Computed values

Within r2SCAN+rVV10, SrCaZn2 in Pmc21 is found to have a G of 13 GPa and a Young's modulus of 34 GPa.
Within phonons alone in PBEsol, at 300 K, rock salt ZrN is found to have an electron mean free path at 300 K of 6.2 nm.
MgRh2Ge2O8 in Imm2 was studied in r2SCAN+U, where its 4-phonon to total scattering rate ratio τ_4ph⁻¹/τ_tot⁻¹ for heat-carrying modes (phonon BTE, r2SCAN+U, 300 K) equals 2.2 %.
Within r2SCAN+rVV10, with independent particles, In5Se8 in F-43m is found to have a k (film, λ = 365 nm) of 0.76 and a n (film, λ = 365 nm) of 3.40.
Within r2SCAN+U, LaMoO3 in Pnma (temperature: 300, grain: 50) is found to have a 4-phonon to total scattering rate ratio τ_4ph⁻¹/τ_tot⁻¹ for heat-carrying modes (phonon BTE, r2SCAN+U, 300 K) of 8.1 %, a thermal-conductivity-weighted median phonon mean free path Λ50 at 300 K (Boltzmann transport, r2SCAN with Hubbard U) of 44.7 nm and a κL/κL,bulk for 50 nm grains at 300 K (r2SCAN+U) of 57.9 %.
Within r2SCAN+U, CaCr2O6 in C2/m is found to have a total magnetic moment per atom of 0.22 μB per atom.
YTiNbO6 in P21/c was studied in DD-RSH-CAM with spin-orbit coupling, where its calculated band-gap energy equals 6.04 eV.
Within r²SCAN, Sc2BiTe in P63/mmc is found to have a cell volume per atom of 26.4 Å³ per atom.
Within r2SCAN+U, Sr2FePdO6 in C2/m is found to have a largest local moment of 3.77 Bohr magnetons, a μ_0M_s of 0.00 T, a magnitude of the spin polarisation of the Fermi-level density of states of 0.00 % and an E(lowest non-FM order) − E(FM) of -45 meV per magnetic atom.
a Fe2Ni3(103) slab in I4/mmm was studied in r²SCAN, where its E_surf equals 2.49 J/m².
LiZrGe in P4/nmm was studied in r2SCAN+D4, where its ħω_p (largest principal component) equals 4.24 eV, its ρλ equals 16.1 10⁻¹⁶ Ω m², its ρλ along the best axis equals 14.6 10⁻¹⁶ Ω m² and its (ρλ)_max (worst axis) equals 20.4 10⁻¹⁶ Ω m².
Within r2SCAN+D4, GaS in R3m is found to have a G of 23 GPa and a Young's modulus of 56 GPa.
YZr2Sn in Cmcm was studied in r²SCAN, where its G equals 47 GPa and its Young's modulus equals 118 GPa.
Ca2RuGe2 in C2/m was studied in r2SCAN+rVV10, where its cell volume per atom equals 21.4 Å³ per atom.
Within evGW0 from r2SCAN, rutile TiO2 is found to have a minimum direct band gap (evGW0) of 3.75 eV. Experiment gives it a smallest direct gap of 3.2 eV (rutile).
Within r²SCAN, NiGaGe in F-43m is found to have a G of 46 GPa and a Young's modulus of 121 GPa.
Within PBEsol, with the gap widened to HSE06's, ZnAlSbTe in R3m is found to have an electronic dielectric constant with a scissor shift to the HSE06 band gap of 9.6 and a static relative permittivity εr with the bandgap opened to match HSE06 of 12.0.
Within HSE06 with spin-orbit coupling, Cs2Se3 in Cmc21 is found to have a bandgap calculated using HSE06 with SOC of 1.51 eV.
BaCrN2 in Cmce was studied in r²SCAN, where its compression modulus equals 89 GPa.
Within r2SCAN+rVV10, Cd4Se3S in Pmm2 is found to have an E_f of -0.74 eV per atom.
Within r²SCAN, LaZr4Se8 in R-3m is found to have a total magnetic moment per atom of 0.00 μB per atom.
Sr3Ga2N4 in Pnna was studied in HSE06, with r2SCAN's spin-orbit correction, where its calculated bandgap of the photodiode absorber equals 2.76 eV.
Within DD-r2SCANH with spin-orbit coupling, GaAlO3 in R-3 is found to have a calculated band-gap energy of 7.65 eV. Experiment gives GaAlO3 (alloy, R-3c) a band gap of 6.45 eV (film, XPS energy-loss onset).
The (021) surface of Mg3MnO4 in Cmmm was studied in r2SCAN+U, where its E_surf equals 0.97 J/m².
Within HSE06, Cu2In2SeS3 in C2 is found to have a calculated band-gap energy of 1.09 eV. Measurements on CuInSe0.5S1.5 (alloy, I-42d) find a band gap of 1.33 eV (film, 295 K, optical transmission).
a Dy4MgS7(010) slab in Cm was studied in r2SCAN+rVV10, where its E_surf equals 1.24 J/m².
Cd2SiS4 in I-42m was studied in Boltzmann equation in r2SCAN+rVV10, where its relative coherence contribution to the lattice thermal conductivity at 300 K (BTE, r2SCAN) equals 1.84 %, its lattice thermal conductivity anisotropy ratio κ_max/κ_min at 300 K (BTE, r2SCAN) equals 1.46, its r2SCAN BTE phonon thermal conductivity κph in the direction of poorest heat conduction at 300 K equals 3.29 W/m·K, its r2SCAN BTE mode-averaged phonon linewidth normalized by frequency at 300 K equals 1.75 % and its average lattice thermal conductivity at 300 K from the Boltzmann transport equation with r2SCAN equals 3.79 W/m·K.
Fe3GaSi2 in P6/mmm was studied in r²SCAN, where its D_calc equals 6.01 g cm⁻³, its E_hull (compound itself excluded from the hull) equals 15 meV/atom, its cohesive energy equals 4.57 eV per atom and its Fermi-level density of states equals 0.26 per eV per atom.
rhombohedral As was studied in LDA, where its D_calc equals 6.09 g cm⁻³, its E_hull (compound itself excluded from the hull) equals 0 meV/atom and its Fermi-level density of states equals 0.08 per eV per atom. In experiments on it, the density is 5.72 g/cm³ (grey metallic (rhombohedral)).
Within r2SCAN+U, CuMnPO4 in Cmcm is found to have a compression modulus of 135 GPa.
Within r²SCAN, ScZr4N4 in I4/m is found to have a 300 K resistivity of 8-nm-wide square nanowires from r2SCAN, corrected for spin-orbit interaction where applicable of 38.6 uOhm cm, a Drude momentum relaxation time of electrons at 300 K in r2SCAN, with any spin-orbit coupling correction included of 7.9 fs, a Ziman resistivity ρe-ph at T = 77 K (r²SCAN plus SOC correction, if any) of 2.58 uOhm cm, a Drude plasma frequency from r2SCAN, SOC-corrected where applicable of 4.17 eV, a phonon-limited TCR at 300 K of 0.450 % per K and a ratio of worst-direction to best-direction resistivity in r2SCAN, after any SOC correction of 1.57.
Within r²SCAN, NaGeBO4 in I-4 is found to have a cell volume per atom of 11.4 Å³ per atom.